Experiment gives unstrained ZnCu2GeS4 (I-4) a refractive index of 2.65 (at 886 nm, variable-angle spectroscopic ellipsometry). When ZnCu2GeS4 [Ama2, orthorhombic] (-2% biaxial strain in the (001) plane) is calculated with r2SCAN, the onset energy of strong light absorption (abs. coeff. 10/μm) is 1.795 eV, the power reflection coefficient at 589 nm is 27.36 %, the index of refraction at 589 nm is 3.040, the absorption index k at 589 nm is 0.646, the index of refraction at 193 nm is 2.694 and the absorption index k at 193 nm is 1.620.
When Y5Ga3N8 [C222] (on the lattice of Sc5Ga3N8) is calculated with r2SCAN, the onset energy of strong light absorption (abs. coeff. 10/μm) is 2.664 eV, the power reflection coefficient at 589 nm is 25.42 %, the index of refraction at 589 nm is 3.000, the absorption index k at 589 nm is 0.298, the index of refraction at 193 nm is 2.558 and the absorption index k at 193 nm is 1.160.
We ran PBEsol on stannite ZnCu2SiS4 (+1.6% biaxial strain in the (110) plane) and found that its onset energy of strong light absorption (abs. coeff. 10/μm) is 2.530 eV, its power reflection coefficient at 589 nm is 28.00 %, its index of refraction at 589 nm is 3.232, its absorption index k at 589 nm is 0.212, its index of refraction at 193 nm is 2.547 and its absorption index k at 193 nm is 1.913.
We ran Hartree-Fock on CuAsN2 [Fdd2, orthorhombic] (I-4 order) and found that its onset energy of strong light absorption (abs. coeff. 10/μm) is 10.13 eV, its power reflection coefficient at 589 nm is 10.55 %, its index of refraction at 589 nm is 1.962, its absorption index k at 589 nm is 0.000, its index of refraction at 193 nm is 2.093 and its absorption index k at 193 nm is 0.000.
We ran evGW0@r²SCAN on BiScO4 [Cmmm, orthorhombic] (-0.5% biaxial strain in the (010) plane) and found that its onset energy of strong light absorption (abs. coeff. 10/μm) is 3.591 eV, its power reflection coefficient at 589 nm is 14.27 %, its index of refraction at 589 nm is 2.214, its absorption index k at 589 nm is 0.000, its index of refraction at 193 nm is 2.184 and its absorption index k at 193 nm is 0.490.
We ran HSE03 on Al4TeSe5 [C2, monoclinic] and found that its onset energy of strong light absorption (abs. coeff. 10/μm) is 2.889 eV, its power reflection coefficient at 589 nm is 31.31 %, its index of refraction at 589 nm is 3.539, its absorption index k at 589 nm is 0.080, its index of refraction at 193 nm is 2.347 and its absorption index k at 193 nm is 2.814.
When HCl3 [P21/m, monoclinic] is calculated with MVS, the onset energy of strong light absorption (abs. coeff. 10/μm) is 3.459 eV, the power reflection coefficient at 589 nm is 8.017 %, the index of refraction at 589 nm is 1.790, the absorption index k at 589 nm is 0.000, the index of refraction at 193 nm is 1.835 and the absorption index k at 193 nm is 0.055.
We ran TPSSh on Zn8SeTe7 [Pmm2] (+1.2% shear strain between [100] and [001]) and found that its onset energy of strong light absorption (abs. coeff. 10/μm) is 3.062 eV, its power reflection coefficient at 589 nm is 25.62 %, its index of refraction at 589 nm is 3.049 and its index of refraction at 193 nm is 1.818.
Measurements on unstrained SrTiO3 (Pm-3m) find a refractive index of 2.409 (single crystal, at 589 nm). When cubic SrTiO3 [Pm-3m] (+1.5% shear strain between [001] and [110]) is calculated with HSE06, the onset energy of strong light absorption (abs. coeff. 10/μm) is 4.139 eV, the power reflection coefficient at 589 nm is 14.43 %, the index of refraction at 589 nm is 2.225, the absorption index k at 589 nm is 0.000, the index of refraction at 193 nm is 2.164 and the absorption index k at 193 nm is 1.531.
When chalcopyrite MgSiAs2 [I-42d] (-4.5% biaxial strain in the (100) plane, other dimensions held) is calculated with HLE17, the onset energy of strong light absorption (abs. coeff. 10/μm) is 2.900 eV, the power reflection coefficient at 589 nm is 27.07 %, the index of refraction at 589 nm is 3.169, the absorption index k at 589 nm is 0.001, the index of refraction at 193 nm is 1.839 and the absorption index k at 193 nm is 2.349.
When MgB2GeO6 [R-3, rhombohedral] (at 4 GPa) is calculated with HSE06, the onset energy of strong light absorption (abs. coeff. 10/μm) is 8.117 eV, the power reflection coefficient at 589 nm is 6.722 %, the index of refraction at 589 nm is 1.700, the absorption index k at 589 nm is 0.000, the index of refraction at 193 nm is 1.875 and the absorption index k at 193 nm is 0.000.
When Ca3WO6 [P21/c] (+1.2% uniaxial strain along [100]) is calculated with HSE06, the onset energy of strong light absorption (abs. coeff. 10/μm) is 5.027 eV, the power reflection coefficient at 589 nm is 11.97 %, the index of refraction at 589 nm is 2.058, the absorption index k at 589 nm is 0.000, the index of refraction at 193 nm is 1.800 and the absorption index k at 193 nm is 1.562.
We ran TASK on HfAlLaO5 [C2/c, monoclinic] and found that its onset energy of strong light absorption (abs. coeff. 10/μm) is 6.426 eV, its power reflection coefficient at 589 nm is 9.010 %, its index of refraction at 589 nm is 1.858, its absorption index k at 589 nm is 0.000, its index of refraction at 193 nm is 2.394 and its absorption index k at 193 nm is 0.145.
We ran SCAN+rVV10 on PbSnSr8O12 [R-3, rhombohedral] and found that its onset energy of strong light absorption (abs. coeff. 10/μm) is 3.452 eV, its power reflection coefficient at 589 nm is 12.02 %, its index of refraction at 589 nm is 2.061, its absorption index k at 589 nm is 0.000, its index of refraction at 193 nm is 2.029 and its absorption index k at 193 nm is 0.952.
We ran r2SCAN on Pb3CdSSe3 [Amm2, orthorhombic] (Pm order) and found that its onset energy of strong light absorption (abs. coeff. 10/μm) is 1.877 eV, its power reflection coefficient at 589 nm is 45.48 %, its index of refraction at 589 nm is 4.979, its absorption index k at 589 nm is 0.886, its index of refraction at 193 nm is 1.032 and its absorption index k at 193 nm is 1.514.
We ran r2SCAN on CdCu2SiSe4 [I-42m, tetragonal] and found that its onset energy of strong light absorption (abs. coeff. 10/μm) is 2.073 eV, its power reflection coefficient at 589 nm is 29.22 %, its index of refraction at 589 nm is 3.269, its absorption index k at 589 nm is 0.502, its index of refraction at 193 nm is 2.160 and its absorption index k at 193 nm is 1.788.
We ran r²SCAN+D3(BJ) on As2SSe2 [C2/m, monoclinic] (at 2 GPa) (remark: doubtful) and found that its onset energy of strong light absorption (abs. coeff. 10/μm) is 1.219 eV and its absorption index k at 589 nm is 2.055.
When Cu2BeGeS4 [Aem2, orthorhombic] is calculated with r2SCAN, the onset energy of strong light absorption (abs. coeff. 10/μm) is 1.941 eV, the power reflection coefficient at 589 nm is 30.51 %, the index of refraction at 589 nm is 3.299, the absorption index k at 589 nm is 0.714, the index of refraction at 193 nm is 2.459 and the absorption index k at 193 nm is 1.346.
When AlIn2BP4 [Amm2, orthorhombic] is calculated with mTASK, the onset energy of strong light absorption (abs. coeff. 10/μm) is 2.991 eV, the power reflection coefficient at 589 nm is 25.97 %, the index of refraction at 589 nm is 3.071, the absorption index k at 589 nm is 0.137, the index of refraction at 193 nm is 2.476 and the absorption index k at 193 nm is 2.587.
We ran HSE12s on Ag2HgGeS4 [Pmn21] (on the lattice of Ag2HgGeSe4) and found that its onset energy of strong light absorption (abs. coeff. 10/μm) is 2.571 eV, its power reflection coefficient at 589 nm is 22.14 %, its index of refraction at 589 nm is 2.717, its absorption index k at 589 nm is 0.378, its index of refraction at 193 nm is 2.237 and its absorption index k at 193 nm is 1.049.
We ran HSE06+D3(BJ) on SnHf3S7Se [P3m1, trigonal] and found that its onset energy of strong light absorption (abs. coeff. 10/μm) is 2.669 eV, its power reflection coefficient at 589 nm is 26.75 %, its index of refraction at 589 nm is 3.142, its absorption index k at 589 nm is 0.001, its index of refraction at 193 nm is 2.739 and its absorption index k at 193 nm is 1.720.
We ran r2SCAN on Bi2SiN2O2 [P-3m1, trigonal] and found that its onset energy of strong light absorption (abs. coeff. 10/μm) is 2.518 eV, its power reflection coefficient at 589 nm is 24.16 %, its index of refraction at 589 nm is 2.904, its absorption index k at 589 nm is 0.273, its index of refraction at 193 nm is 1.949 and its absorption index k at 193 nm is 1.847.
When Rb2CdGeSe4 [I-4] is calculated with MS-B86bl, the onset energy of strong light absorption (abs. coeff. 10/μm) is 2.619 eV, the power reflection coefficient at 589 nm is 20.58 %, the index of refraction at 589 nm is 2.659, the absorption index k at 589 nm is 0.058, the index of refraction at 193 nm is 1.813 and the absorption index k at 193 nm is 1.583.
When Sr2SeI2 [P-3m1, trigonal] (on the lattice of Sr2TeI2) is calculated with HSE06+D3(BJ), the onset energy of strong light absorption (abs. coeff. 10/μm) is 4.572 eV, the power reflection coefficient at 589 nm is 10.77 %, the index of refraction at 589 nm is 1.977, the absorption index k at 589 nm is 0.000, the index of refraction at 193 nm is 2.522 and the absorption index k at 193 nm is 0.862.